Computed values

Compound, Space group, Case, Theory, Result, measured
cubic HgSc3O, Pm-3m, -, DFT (r2SCAN), unscreened Drude plasma frequency ħω_p 2.98 eV; position of the lowest plasmon resonance 13.42 eV; solar absorptance of an opaque sample 49 %; visible transmittance T_vis at a film thickness of 10 nm 20 %; average imaginary part of the interband relative permittivity (800–2500 nm) 12, -
orthorhombic Ni2La3Si3, Cmcm, -, DFT (r2SCAN), ρλ product along the least favorable axis 48.8 ×10⁻¹⁶ Ω m², -
cubic Ir2AuTe4, Fd-3m, 197Au Mössbauer parameters, r2SCAN+rVV10, nuclear quadrupole splitting of Au 0.00 mm/s, -
Ti2TeS6, C2/m, -, r2SCAN+rVV10, shortest Ti–S bond length 2.39 Å; shortest Te–S bond length 2.60 Å, -
hexagonal In3CuNi2Mg3, P-62m, -, DFT (r2SCAN), heat of formation -0.10 eV atom⁻¹, -
tetragonal Cu2Ca3O4Cl2, I4/mmm, -, DFT (r2SCAN), dE_g/dP -2.3 meV/GPa; calculated change in band gap per unit volumetric strain 0.11 eV; calculated volume deformation potential of the minimum direct band gap 0.19 eV; logarithmic volume derivative of the magnetic moment 0.12; inverse volume compressibility 48.5 GPa, -
orthorhombic In2Cu2Ti3, Cmmm, -, DFT (r2SCAN), stiffness coefficient c44 37.2 GPa; stiffness coefficient c55 55.4 GPa; stiffness coefficient c66 71.6 GPa, -
rhombohedral Cu8PdCa3, R3m, -, DFT (r2SCAN), absorption cross section per unit volume of a small sphere in water from 400 to 700 nm 26 μm²/μm³; absorption cross section per unit volume of a small sphere in water from 700 to 1350 nm 4.0 μm²/μm³, -
orthorhombic V3ZnO7, Pnma, -, r2SCAN+U, mean Zn Bader volume 9.6 Å3; mean V Bader volume 8.0 Å3; mean O Bader volume 14.4 Å3, -
monoclinic IrNiCe2, P2_1/m, -, DFT (r2SCAN), number of electrons in occupied 5d states per Ir atom 7.9; occupied Ir 5d band center relative to the Fermi level -3.01 eV, -
tetragonal PdRu2Ti3, P4/mmm, -, DFT (r2SCAN), electronic density of states at the Fermi level N(E_F) 0.89 per eV per atom, -
tetragonal WTi2Ge2, P4/mbm, -, DFT (r2SCAN), average Ti Bader charge 1.33 e; average W Bader charge -0.26 e; average Ge Bader charge -1.20 e, -
hexagonal AlIrNb, P-62m, -, DFT (r2SCAN), K_0 221 GPa, -
Tl4Y3NpSe8, R-3m, -, r2SCAN+rVV10 shifted to the HSE06 gap, long-wavelength refractive index 2.72; optical dielectric constant 7.41; refractive index at 589 nm 3.04; long-wavelength Δn 0.008; birefringence Δn at 589 nm 0.117; direct absorption edge (α = 1 μm⁻¹) 1.93 eV, -
rhombohedral MnV3Zr2, R-3m, -, DFT (r2SCAN), EFG tensor eigenvalue V_zz for Zr 0.98 ×10²¹ V/m²; EFG asymmetry parameter η at the Zr site 0.00; magnitude of the Zr quadrupole coupling constant 4.15 MHz; maximum zirconium nuclear quadrupole resonance (NQR) frequency 1.25 MHz; EFG tensor eigenvalue V_zz for V -1.13 ×10²¹ V/m²; EFG asymmetry parameter η at the V site 0.35, -
hexagonal Rh3Y2Sb, P6_3/mmc, -, DFT (r2SCAN), number of electrons in occupied 5p states per Sb atom 3.3; occupied Sb 5p band center relative to the Fermi level -4.25 eV, -
CuMgF4, I4/mcm, -, DFT (r2SCAN), heat of formation -2.76 eV atom⁻¹, -
cubic NbScRa2O6, Fm-3m, -, DFT (r2SCAN), E(VB) − E(VB−1) 0.00 eV, -
orthorhombic RhY2P, Amm2, -, DFT (r2SCAN), average Y Bader charge 1.68 e; average Rh Bader charge -1.65 e; average P Bader charge -1.70 e, -
orthorhombic Tl2K2RbCl5, Immm, -, r2SCAN+rVV10, energy above hull (E_hull) 16 meV atom⁻¹; crystal binding energy relative to isolated atoms 3.24 eV atom⁻¹; crystal density 3.90 g/cm3; formation energy E_f calculated with spin–orbit coupling (SOC) -1.806 eV atom⁻¹, -
monoclinic CoP2, P2_1/c, -, hybrid DFT (HSE06), calculated direct band gap 0.77 eV; calculated E_g^SOC 0.77 eV, "band gap = 0.34 eV (powder, temperature dependence of resistivity)"
triclinic C8H24AsGaSi2, P-1, -, r2SCAN+rVV10, effective hole mass along a direction 8 degrees from the crystallographic b axis 6.6 m_e; hole effective mass at 12° from the c* axis 26 m_e, -
tetragonal ZnFeY2, P4/mmm, -, DFT (r2SCAN), mean Fe spin magnetic moment including the spin polarization it induces 1.75 μB, -
monoclinic TaScYb2O6, P2_1/c, -, DFT (r2SCAN), heat of formation -3.48 eV atom⁻¹, -
triclinic C8H20Cu3N2O14P4, P-1, -, r2SCAN+rVV10, magnetic moment per atom 0.02 μB per atom, -
monoclinic MnRbPO4, P2_1, -, r2SCAN+U, energy above hull (E_hull) 0.0 meV atom⁻¹; crystal density 3.49 g/cm3, -
triclinic MgCrO4·11H2O, P-1, -, r2SCAN+rVV10 shifted to the HSE06 gap, "index of refraction at 589 nm along a principal axis tilted 36° from b 1.57; n (λ = 589 nm, E at 38° to a) 1.59; refractive index at 589 nm at 39° to the c axis 1.60", -
monoclinic AgPd8Mg2, C2/m, -, DFT (r2SCAN), heat of formation -0.34 eV atom⁻¹, -
monoclinic EuB2H6, C2/m, -, DFT (r2SCAN), number of electrons in occupied 5d states per Eu atom 1.0; occupied Eu 5d band centre relative to the VBM -6.74 eV; number of electrons in occupied 4f states per Eu atom 7.0; occupied Eu 4f band centre relative to the VBM -0.18 eV; number of electrons in occupied 2p states per B atom 2.7; occupied B 2p band centre relative to the VBM -5.08 eV, -
cubic AlCr4Ti, F-43m, -, DFT (r2SCAN), N_3d(E_F) of Ti in states/(eV·Ti atom) 1.11; N_3d(E_F) of Cr in states/(eV·Cr atom) 0.75; N_3p(E_F) of Al in states/(eV·Al atom) 0.13, -
monoclinic CuPd3Ba3, C2/m, -, DFT (r2SCAN), average Ba Bader charge 1.16 e; average Pd Bader charge -1.06 e; average Cu Bader charge -0.29 e, -
MnCo5, P4/mmm, -, DFT (r2SCAN), absorption cross section per unit volume of a small sphere in water from 400 to 700 nm 14 μm²/μm³; absorption cross section per unit volume of a small sphere in water from 700 to 1350 nm 5.5 μm²/μm³, -